Simulation summary

compound & symmetry & system & method & remark & result & observed \\
\hline
NiCo2Ge2 & P4/mbm & - & GAM & - & electronic density of states near the Fermi level (within about 0.2 eV) 0.774 states/eV per atom & - \\
rhombohedral PtNi3Cu3Al & R3m & - & EAM (force field) & - & atomic volume 12.2 Å^3/atom & - \\
tetragonal Zr3Cr2C2N3 & I4mm & - & LDA & - & electronic density of states near the Fermi level (within about 0.2 eV) 0.389 states/eV per atom; spin polarization near EF 43.69 %; largest single-site spin moment (m_max) 2.887 Bohr magnetons & - \\
rhombohedral BaAl2HfO6 & R32 & - & MACE-MPA-0 (machine-learned potential) & without LO-TO splitting & highest-frequency Γ mode without LO–TO splitting 739 cm-1 & - \\
tetragonal CrPd & P4/mmm & - & SOGGA & - & magnetic moment 0.00 μB per atom & - \\
rock-salt barium oxide & - & +3% shear deformation between [001] and [110] & rigid-ion Morse (force field) & - & strain energy 1.001 meV/atom; shear stress σs 0.514 GPa & - \\
tetragonal LaZn3Al & I4mm & +0.8% uniaxial deformation along [110] & HSE06 & - & theoretical bandgap 0.00 eV & - \\
C6H2B2Cl2O4 & P-1 & at 2 GPa & LDA & - & atomic volume 10.7 Å^3/atom & C6H2B2Cl2O4 (P-1) at ambient pressure: volume 13.04 Å³/atom (100 K, diffraction) \\
HCdOF & Pmn21 & - & r2SCAN-L & doubtful: it includes the strain energy of another functional's geometry & formation energy per atom -1.64 eV atom⁻¹ & - \\
tetragonal Ag8In & I4/mmm & - & r2SCAN+rVV10 & - & formation energy per atom -0.03 eV atom⁻¹ & - \\
TaCoSi & P42/mmc & - & LDA & doubtful: it includes the strain energy of another functional's geometry & relative energy E_rel (reference: F-43m ordering) 418.8 meV/atom & - \\
MgVBr6 & R-3 & +3% biaxial strain in the (0001) plane & PBEsol+SOC & - & electronic density of states near the Fermi level (within about 0.2 eV) 0.650 states/eV per atom; largest single-site spin moment (m_max) 1.246 Bohr magnetons; highest atom-resolved orbital moment mL in absolute value 0.101 Bohr magnetons & - \\
rock-salt YS & Fm-3m & - & PBEsol & - & electronic density of states near the Fermi level (within about 0.2 eV) 0.435 states/eV per atom; mean magnitude of the group velocity on the Fermi surface 9.042 10⁵ m/s & - \\
orthorhombic Cu2MoSe4 & Ama2 & - & r2SCAN+rVV10 & - & formation energy per atom -0.18 eV atom⁻¹ & - \\
CaAg2SnSe4 & I-42m & - & HSE06 & - & density ρ 4.835 g/cm³; mean nearest-neighbor separation 2.614 angstrom; a-axis lattice constant 6.392 angstrom; unit-cell parameter c 11.61 angstrom; average nearest-neighbor distance at the 4-coordinate Se site 2.691 angstrom & - \\
tetragonal Fe2PtAl3 & P4/mmm & +1% uniaxial deformation along [100] & HSEsol & - & magnetic moment 0.01 μB per atom & - \\
scheelite lutetium orthovanadate & - & (001) biaxial strain, ε = +1.6% & r2SCAN & - & CBM effective mass 2.29 m₀ & - \\
tetragonal ZnAl2HfN4 & I-42m & - & PET-MAD-S 1.6 (machine-learned potential) & without LO-TO splitting & highest-frequency Γ mode without LO–TO splitting 743 cm-1 & - \\
triclinic CaMgP2Te3Se3 & P1 & - & M06-SX & - & theoretical Eg^dir 2.547 eV & - \\
CoNi7 & Fm-3m & -1% biaxial strain in the (001) plane & MEAM (force field) & - & atomic volume 10.9 Å^3/atom & - \\
Zn4Pd2GaAl & P-6m2 & - & PBEsol & - & formation energy per atom -0.37 eV atom⁻¹ & - \\
monoclinic S2As2O9 & P2_1/c & under 2 GPa & MACE-MPA-0+D3(BJ) (machine-learned potential) & - & atomic volume 13.4 Å^3/atom & S2As2O9 (P21/c) at ambient pressure: volume 14.13 Å³/atom (diffraction) \\
monoclinic tungsten trioxide & P2_1/c & (010) biaxial strain, ε = +0.5% & HSE06 & - & theoretical bandgap 2.65 eV & unstrained WO3 (P21/c): band gap 2.7 eV (indirect) \\
Sc2RuNi & Fm-3m & - & r2SCAN & - & formation energy per atom -0.59 eV atom⁻¹ & - \\
monoclinic SrCaIrGaO6 & Cm & +2% uniaxial deformation along [001] & PBEsol & - & largest single-site spin moment (m_max) 0.908 Bohr magnetons; strain energy 2.845 meV/atom; stress along the uniaxial loading direction (positive for tension) 4.163 GPa & - \\
rhombohedral Mg2GdPt9 & R-3m & in the Mg2GdNi9 lattice & MS-B86bl & - & theoretical bandgap 0.00 eV & - \\
tetragonal Ti2SiPTe2 & P-4m2 & - & HSE06 & - & electronic density of states near the Fermi level (within about 0.2 eV) 0.252 states/eV per atom & - \\
orthorhombic selenium (Se) & C222_1 & -3% uniaxial deformation along [010] & r2SCAN+D3(BJ) & doubtful: it relaxed to a cell whose proportions differ from the given one's by over 8% & atomic volume 28.7 Å^3/atom & unstrained Se (P21/c): volume 29.81 Å³/atom (299 K, diffraction) \\
rhombohedral ZnSnS3 & R-3 & - & r2SCAN+D3(BJ) & - & formation energy per atom -0.65 eV atom⁻¹ & - \\
Hg9Li & Pmmm & on the lattice of Ag9Li & HISS & doubtful & electronic density of states near the Fermi level (within about 0.2 eV) 0.258 states/eV per atom & - \\
monoclinic Fe3Pt2Ni & C2/m & under 6 GPa & PBEsol & - & a-axis lattice constant 12.78 angstrom; b lattice parameter 2.619 angstrom; unit-cell parameter c 4.465 angstrom; density ρ 13.77 g/cm³; mean nearest-neighbor separation 2.520 angstrom; shortest Ni nearest-neighbour distance 2.526 angstrom & - \\
LiNbO3-type zinc metastannate & R3c & (11-20) biaxial strain, ε = +1.5% & PBEsol & - & harmonic mean of the directional hole effective masses 2.122 m₀; strain energy 4.066 meV/atom; average in-plane stress (σxx + σyy)/2 (tensile > 0) 4.022 GPa & - \\